First-principles data

## kesterite copper zinc germanium selenide, -2% uniaxial deformation along [110]
PBEsol results
volume: 21.3 A^3/atom
experimental value: unstrained Cu2ZnGeSe4 (I-42m): volume = 21.73 Å³/atom (diffraction)

## GeSi5 (space group Pmma), -0.8% uniaxial strain along [010]
GFN1-xTB (tight binding) results
volume: 22.3 A^3/atom

## TiVSi4 (space group P2/c), +1% uniaxial strain along [100]
r2SCAN results
volume: 13.3 A^3/atom

## Ti2PbSrO6 (space group #123), +1% (001) biaxial strain
MACE-MPA-0+D3(BJ) (machine-learned potential) results
volume: 12.3 A^3/atom

## VScMg2 (space group #47), ferromagnetic (100) planes stacked antiferromagnetically
PBE results
volume: 20.6 A^3/atom

## SnCoBaTe4 (space group #82)
PET-OMat-S (machine-learned potential) results
volume: 35.9 A^3/atom

## TiZrBa2O6 (space group #25), under 6 GPa pressure
PBE results
volume: 13.7 A^3/atom

## GST124 (GeSb2Te4) (space group #166), -2.25% uniaxial deformation along [1-100]
MACE-MPA-0 (machine-learned potential) results
volume: 30.3 A^3/atom

## Ti3ZrSi2Ge2 (space group #6), under 12 GPa pressure
CHGNet 0.3.0 (machine-learned potential) results
volume: 15.0 A^3/atom

## Ge5HfN8 (space group Pm)
PBEsol results
volume: 13.2 A^3/atom

## anti-CdI2-type dititanium oxide, +1.5% (0001) biaxial strain
PBEsol results
volume: 12.1 A^3/atom

## IrPdNi2Si4 (space group Pm), -1% biaxial strain in the (010) plane
PBEsol results
volume: 13.1 A^3/atom

## pyrite-type silica
PET-OMAD-S (machine-learned potential) results
volume: 7.4 A^3/atom
experimental value: SiO2 (P3221): volume = 12.54 Å³/atom (diffraction)

## Al2Sn (space group #71), -0.8% (010) biaxial strain
PET-OMAD-S (machine-learned potential) results
volume: 19.8 A^3/atom

## tetragonal barium titanate, +0.5% uniaxial deformation along [001]
rigid-ion Morse (force field) results
remark: doubtful
volume: 12.8 A^3/atom
experimental value: unstrained BaTiO3 (P4mm): volume = 12.85 Å³/atom (diffraction)

## SnZn3Co2Nd2 (space group #63)
PBE results
volume: 19.8 A^3/atom

## GeBi4Te7 (space group P-3m1)
LDA results
volume: 31.8 A^3/atom

## Cu2OS (space group #166)
PET-OMat-S (machine-learned potential) results
volume: 11.8 A^3/atom

## VWTiN3 (space group #44)
r2SCAN results
volume: 9.5 A^3/atom

## α-PbO2-type tin dioxide (space group #60), -1% (010) biaxial strain
rigid-ion Morse (force field) results
volume: 11.7 A^3/atom
experimental value: unstrained SnO2 (P42/mnm): volume = 11.92 Å³/atom (diffraction)

## SnFeBa2O6 (space group #47)
PBE results
volume: 13.9 A^3/atom

## AlGaInLuO6 (space group #8)
PBE results
volume: 11.9 A^3/atom

## Ga3PAsSb (space group #156)
LDA results
volume: 23.2 A^3/atom

## Pd2RuNiGe2 (space group P-6m2), at 7.5 GPa
PBEsol results
volume: 13.2 A^3/atom

## ordered NiSi0.5Ge0.5 (space group #26), -0.75% uniaxial deformation along [010]
PBE results
volume: 12.9 A^3/atom

## ordered HgSe0.5Te0.5 (space group #160), +1% (10-10) biaxial strain
MACE-MPA-0+D3(BJ) (machine-learned potential) results
volume: 32.9 A^3/atom

## W3V2C2N3 (space group #6), +1.5% (001) biaxial strain
LDA results
volume: 9.6 A^3/atom

## NiSc6Te2 (space group #189)
PBEsol results
volume: 20.9 A^3/atom

## CuAgNaF4 (space group #7)
SevenNet-l3i5 (machine-learned potential) results
volume: 13.8 A^3/atom

## W2CoTa (space group #216)
PBEsol results
remark: not the ground state
volume: 15.0 A^3/atom

## TiHfSr2O6 (space group #25)
PET-MAD-S 1.6 (machine-learned potential) results
volume: 13.1 A^3/atom

## GaAlAsSb (space group R3m), -2% uniaxial strain along [0001]
PBEsol results
volume: 25.4 A^3/atom